Within r²SCAN, ordered In₀.₂Al₀.₈P₀.₈As₀.₂ [R3m] is found to have a mean atomic volume of 22.0 Å³/atom.
Within r²SCAN, Cu8TiPt2 [Cm] is found to have a mean atomic volume of 12.7 Å³/atom.
Within PET-MAD-S 1.6 (machine-learned potential), Nb2Pd4InGa [Pmmm] is found to have a mean atomic volume of 16.1 Å³/atom.
Within LAK, Ba1 O8 Sn3 Sr1 [Cm] is found to have a mean atomic volume of 15.9 Å³/atom.
Bi1 Sb7 [R3m] was studied in GGA-PBEsol, where its mean atomic volume equals 30.7 Å³/atom.
Within PET-OMAD-S (machine-learned potential), Al3 V5 [I4̄m2] is found to have a mean atomic volume of 13.7 Å³/atom.
Within MACE-MPA-0 (machine-learned potential), FeW3B4 [Pc] is found to have a mean atomic volume of 10.0 Å³/atom.
Within GGA-PBEsol, ZrSnO4 [C2/c] is found to have a mean atomic volume of 11.4 Å³/atom.
Within SevenNet-0 (machine-learned potential), NaC [Immm] is found to have a mean atomic volume of 18.1 Å³/atom. In the lab, it shows a volume of 18.05 Å³/atom (diffraction).
ordered Hf₀.₅Zr₀.₅IrSn [Pmn2₁] was studied in GGA-PBEsol, where its mean atomic volume equals 19.0 Å³/atom.
Sn3TeO4Br2 [Amm2] was studied in MACE-MPA-0 (machine-learned potential) (remark: doubtful: it relaxed to a cell whose proportions differ from the given one's by over 8%), where its mean atomic volume equals 21.3 Å³/atom.
Within r2SCAN+D3(BJ)-ATM+SOC, titanium ditelluride [P6₃mc] is found to have a mean atomic volume of 27.8 Å³/atom. When TiTe2 (P-3m1) is measured, the volume is 26.76 Å³/atom (diffraction).